Computed values

formula  symmetry  system  theory  remark  result  experiment
Co1 Cu1 Ni1 Rh1  C2  -  AM05  -  magnetic moment per atom 0.80 μB/atom  -
AlTiNbO6  P42nm  +3% uniaxial strain along [110], other dimensions held  DFT-PBEsol  -  energy difference ΔE with respect to the unstrained lattice 11.52 meV per atom; uniaxial tensile stress (negative in compression) 11.98 GPa  -
Ge1 N8 Si3 Sn1 Zr1  R3m  -  DFT-r2SCAN  -  m$_e$* 0.23 m₀  -
Hg2 S1 Te1  P3m1  -  DFT (LDA)  -  isotropic shear modulus μ (Hill approximation) 10.71 GPa; Young's modulus (Voigt–Reuss–Hill average) 30.24 GPa; C$_{11}$ 71.11 GPa; C$_{33}$ 87.59 GPa; C$_{44}$ 9.83 GPa; transverse sound velocity v$_t$ of the polycrystalline aggregate 1.158 km s⁻¹  -
O6 Pb2 Sn1 Zr1  R3m  at 7.5 GPa  CHGNet 0.3.0 (machine-learned potential)  -  volume 14.0 Å3/atom  -
cubic caesium hexafluoroaluminate  -  -1% uniaxial strain along [110]  PET-MAD-S 1.6 (machine-learned potential)  -  volume 19.8 Å3/atom  unstrained Cs3AlF6 (Fm-3m): volume = 20.26 Å³/atom (diffraction)
cupric telluride  -  ultrathin sheet  DFT-PBEsol  -  work function Φ 4.40 eV  -
Mo4 N5 Ti1  R$\bar{3}$m  -  DFT-PBEsol  -  volume 9.7 Å3/atom  -
In2 S1 Se1  R3m  -  PBE+D3(BJ)  without LO-TO splitting  top zone-centre optical mode 263 1/cm  -
HfZrTiN3  P3m1  +1.5% biaxial strain in the (0001) plane  DFT-PBEsol  -  DOS near E$_F$ (about ±0.2 eV) 0.349 states/eV per atom; energy difference ΔE with respect to the unstrained lattice 6.827 meV per atom; average in-plane stress (σ$_{xx}$ + σ$_{yy}$)/2 (tensile > 0) 6.899 GPa  -
rubidium manganese tribromide  P6$_3$/mmc  spins alternating (0001) planes  LDA+U  -  largest on-site spin moment 4.536 μB  RbMnBr3 (CsNiCl3 type, P63/mmc): ordered moment = 3.6 μB (for Mn, extrapolated to 0 K, neutron diffraction)
CdMnSe2  Pm  -  mBJ  -  magnetic moment per atom 0.00 μB/atom  -
In2Ga2P3As  R3m  -  DFT-r2SCAN  -  volume 23.6 Å3/atom  -
Co2 Hf1 Si2  I4/mmm  -  DFT-PBEsol  -  DOS near E$_F$ (about ±0.2 eV) 0.507 states/eV per atom  -
MnS  P63/mmc  -  PET-OMat-S (machine-learned potential)  -  volume 15.1 Å3/atom  MnS (F-43m): volume = 21.95 Å³/atom (diffraction)
CsRbOs4O12  I-4m2  -  MACE-MPA-0 (machine-learned potential)  doubtful; without LO-TO splitting  top zone-centre optical mode 641 1/cm  -
CuPt-ordered InGaSb$_2$  R3m  +2% biaxial strain in the (11-20) plane  DFT-r2SCAN  -  DOS near E$_F$ (about ±0.2 eV) 0.011 states/eV per atom  -
Ge1 O12 Si4 Sn1  C2  -2.4% biaxial strain in the (001) plane  HSE06@PBE  -  computed VBM–CBM gap 5.61 eV  -
Ge1 O6 Si2  C222  +2.4% biaxial strain in the (001) plane  HSE06@PBE  -  computed VBM–CBM gap 6.44 eV  -
Cd1 Ge1 O6 Ti2  R3  on the lattice of MgGeTi2O6  r²SCANh  -  computed minimum direct band gap 2.573 eV  -
iron monoselenide  P4/nmm  on the lattice of FeS  rev-vdW-DF2  -  DOS near E$_F$ (about ±0.2 eV) 0.802 states/eV per atom; ⟨v$_F$⟩ 2.485 10⁵ m/s  -
Co2 Cu1 Nb1  P3m1  -  DFT-PBEsol  -  mass density 9.044 g/cm^3; ⟨d$_{NN}$⟩ 2.479 Å; unit-cell edge length a 2.620 Å; c-axis lattice parameter 8.470 Å; average Nb-site bond length (12 nearest neighbors) 2.688 Å  -
H1 Lu1 O2  Pmn2$_1$  -  PET-OMAD-S (machine-learned potential)  -  volume 10.9 Å3/atom  -
Ga2Se2Te  R3m  -  rev-vdW-DF2  -  volume 23.7 Å3/atom  Ga2Se2Te (I41md): volume = 28.26 Å³/atom (diffraction)